First-principles data

| crystal | space group | case | functional | remark | result | experiment |
|---|---|---|---|---|---|---|
| Sc4NbN5 | #87 | - | r2SCAN | - | V/N 11.1 Å3/atom | - |
| Ir2AlSb3Te2 | Pc | - | r2SCAN | - | ΔH_f -0.43 eV atom⁻¹ | - |
| rock-salt lead polonide | - | - | r²SCAN+rVV10 | without spin-orbit coupling | theoretical energy band gap 0.57 eV | - |
| CdGa4ON4 | #160 | spin-unpolarized | r2SCAN | - | V/N 12.0 Å3/atom | - |
| Tl2SnSb3O12 | #149 | - | r²SCAN+rVV10 | - | shear modulus 50 GPa; elastic modulus 133 GPa | - |
| AlTi4Si2N8 | #186 | - | r2SCAN | - | ΔH_f -1.60 eV atom⁻¹ | - |
| LiMg2Ga | #225 | spin-orbit: if heavy | r2SCAN | - | phonon-limited resistivity at room temperature along the most conductive direction (r2SCAN, with any spin-orbit correction) 26.31 μΩ-cm; r2SCAN electrical resistivity anisotropy ratio (max/min, including any SOC correction) 1.00; phonon-limited resistivity at 77 K from the Ziman formula (r2SCAN, including any spin-orbit correction) 4.30 μΩ-cm; relative increase in electron-phonon resistivity with temperature at room temperature in r²SCAN (spin-orbit correction included, if any) 0.364 % per K; r2SCAN Drude scattering time τ of electrons at room temperature, including any SOC correction 13.0 fs; plasma frequency (r2SCAN, with any SOC correction) 3.78 eV | - |
| β-cadmium tellurite | - | - | r2SCAN | - | net spin moment 0.00 Bohr magnetons per atom | - |
| RuNbO5 | #2 | - | r2SCAN | - | V/N 11.5 Å3/atom | - |
| orthorhombic perovskite silver niobium oxide | #57 | - | HSE06 | - | theoretical energy band gap 3.36 eV | band gap = 2.8 eV (polycrystal, UV-vis absorption) |
| Ag3CrO4 | #5 | - | r2SCAN | - | V/N 14.5 Å3/atom | - |
| CdIn2SnAs4 | I-4 | - | r²SCAN+rVV10 | - | ΔH_f -0.26 eV atom⁻¹ | - |
| MgSi10C10 | #160 | - | HSE06 | - | V/N 10.5 Å3/atom | - |
| Lu4HfTi3O14 | #166 | - | r²SCAN+U | - | theoretical energy band gap 3.20 eV | - |
| ScMnCo4Al2 | P4/mmm | - | PBEsol | - | net spin moment 0.50 Bohr magnetons per atom | - |
| CaAlBS4 | #40 | - | HSE06 | - | HSE06 Raman shift of the most intense line 409 1/cm; Raman scattering efficiency of the strongest peak above 50 cm⁻¹ (HSE06) 212.8 10⁻⁹ per cm and steradian; HSE06 Raman efficiency summed over all non-longitudinal modes above 50 cm⁻¹ 880.9 10⁻⁹ per cm and steradian; area of the most intense Raman band as a percentage of the total spectral area (HSE06) 24 %; maximum phonon frequency ω_max at Γ (HSE06, no NAC) 693 1/cm | - |
| Ni7GeO12 | #1 | - | r²SCAN+U | - | maximum on-site magnetic moment 1.63 μB; saturation magnetisation μ_0M_s 0.51 T; energy of the lowest non-ferromagnetic order relative to the ferromagnetic state 3 meV per magnetic atom | - |
| Mg3CdZn4Si6As12S2 | #1 | - | r²SCANh | - | high-frequency relative permittivity 8.49; wavenumber of the lowest optical phonon at the Γ point 53 1/cm; wavenumber of the highest vibrational mode at the Brillouin zone center with TO–LO splitting 420 1/cm | - |
| RaTaNbSe4 | #57 | - | r2SCAN | - | phonon thermal conductivity κ_ph in the direction where it is highest, from the Boltzmann equation with r2SCAN at room temperature 3.86 W/(m·K) | - |
| Sc2GaAl5 | I4/mmm | spin-orbit: if heavy | phonons alone in r²SCAN, at 300 K | - | intrinsic (phonon-limited) resistivity ρ_e-ph at room temperature (r²SCAN plus SOC correction, if any) 7.55 μΩ-cm; electron MFP at room temperature (r²SCAN, incl. SOC correction if any) 19.6 nm | - |
| Y2TeSe2 | #71 | - | HSE06+D3 | - | theoretical direct band gap 2.45 eV; mass density 5.10 g/cm3; energy relative to competing phases 80 meV per atom | - |
| Zn2GaAl | R-3m | - | r²SCAN+rVV10 | - | ΔH_f 0.06 eV atom⁻¹ | - |
| ZnSi7P2 | #115 | carriers: electrons | HSE06 with spin-orbit coupling where it matters, over all directions | - | CBM effective mass 0.60 m_0 | - |
| ScW2C3 | P63/mmc | - | PBEsol | - | bulk modulus B_0 309 GPa | - |